Simulation summary

According to PBEsol, Mn4CoIr7Al4 (P-43m) has a net spin moment of 1.00 μB/atom.
According to PET-OMat-S (machine-learned potential), ZrTiCu (Cmmm) has a softest optical mode frequency at q = 0 (negative if unstable) of 68.53 cm^-1.
According to PBEsol, Ag (biaxially strained by +0.75% in the (110) plane) has a volume of 16.8 Å3/atom. Experiment gives unstrained Ag (Fm-3m) a volume of 17.05 Å³/atom (293 K, diffraction).
At the HSE06 level, tetragonal AgGaS<sub>2</sub> shows a volume of 21.7 Å3/atom. Experimentally, it has a volume of 21.15 Å³/atom (diffraction).
According to MACE-MPA-0 (machine-learned potential), Sc<sub>3</sub>GaO (C2/c) has an enthalpy of formation of -1.47 eV atom⁻¹.
At the HSE12s level, Fe<sub>13</sub>Ge<sub>3</sub> (Pm-3m) (uniaxially strained by -1.5% along [111]) shows an electronic DOS in a window of about ±0.4 eV centered on the Fermi energy of 0.275 states/eV per atom, a degree of spin polarisation around E<sub>F</sub> of -24.02 % and a largest local magnetic moment (spin contribution) of 3.231 Bohr magnetons.
At the optPBE-vdW level, BaCa<sub>2</sub>Cu<sub>2</sub>Al<sub>2</sub> (R-3m) shows a volume of 27.6 Å3/atom.
According to HSE06+BSE, MgZnGeO<sub>4</sub> (Cm) has a reflectivity R(λ = 589 nm) of 10.37 % and an index of refraction at 589 nm of 1.950.
At the vdW-DF2 level, MnFe<sub>2</sub>CoNi (Fmm2) shows a net spin moment of 1.38 μB/atom.
According to HSE06, MgFeCl<sub>6</sub> (R-3) (antiferromagnetic order between adjacent (10-11) planes) has a largest local magnetic moment (spin contribution) of 2.278 Bohr magnetons.
At the MACE-MPA-0 (machine-learned potential) level, ScGe<sub>2</sub> (Cmcm) shows an enthalpy of formation of -0.58 eV atom⁻¹.
According to r2SCAN+D3(BJ), Ga<sub>3</sub>Se<sub>4</sub> (R-3m) has a volume of 21.3 Å3/atom.
At the PBEsol level, YSb<sub>2</sub> (P4/nmm) (at the lattice parameters of USb<sub>2</sub>) shows an average distance from each atom to its closest neighbor of 3.054 Å and an average distance from the Y site to its 9 nearest neighbors of 3.128 Å.
At the PBEsol level, Au3Al (I4/mcm) shows an enthalpy of formation of -0.24 eV atom⁻¹.
At the SOGGA level, Pb<sub>2</sub>CdS<sub>2</sub>Se (C2) shows an electron band mass of 0.18 m_e.
At the r2SCAN+rVV10 level, HgBi<sub>2</sub>O<sub>4</sub> (C2/m) (remark: doubtful: it relaxed to a cell whose proportions differ from the given one's by over 8%) shows an enthalpy of formation of -1.03 eV atom⁻¹.
According to r2SCAN, a sheet of AgSbGa2S5 (+2% biaxial strain in its plane) (remark: doubtful: the k-mesh, or the interpolation on it, may be too coarse) has a work function Φ of 4.02 eV.
At the BLYP level, Ba2SrAlO (P4/mmm) shows an electronic DOS in a window of about ±0.2 eV centered on the Fermi energy of 0.759 states/eV per atom.
At the r2SCAN level, TaV2MoO6 (R3) (+1.6% biaxial strain in the (0001) plane) shows an electronic DOS in a window of about ±0.2 eV centered on the Fermi energy of 0.268 states/eV per atom, a degree of spin polarisation around E<sub>F</sub> of -62.30 %, a largest local magnetic moment (spin contribution) of 1.855 Bohr magnetons, an E<sub>strain</sub> of 2.467 meV per atom and a ⟨σ<sub>∥</sub>⟩ (tension positive) of 2.766 GPa.
At the rVV10 level, Sn<sub>4</sub>ZrSTe<sub>9</sub> (Cm) shows a volume of 32.5 Å3/atom.
At the LDA level, TaCo<sub>4</sub>Al<sub>5</sub> (P4/mmm) shows an electronic DOS in a window of about ±0.2 eV centered on the Fermi energy of 0.502 states/eV per atom.
At the rVV10 level, C<sub>3</sub>H<sub>6</sub>N<sub>6</sub>O<sub>5</sub> (P2<sub>1</sub>/c) (pressure: 6 GPa) (remark: without LO-TO splitting) shows a highest Γ-point phonon frequency of 3478 cm^-1.
At the HISS level, LuSc2ZnN (P4/mmm) (remark: without LO-TO splitting) shows a highest Γ-point phonon frequency of 475 cm^-1.
At the SG4 level, La4Sc4Ge4CN (Cmmm) (+2.4% uniaxial strain along [100], other dimensions held) shows an electronic DOS in a window of about ±0.4 eV centered on the Fermi energy of 0.517 states/eV per atom.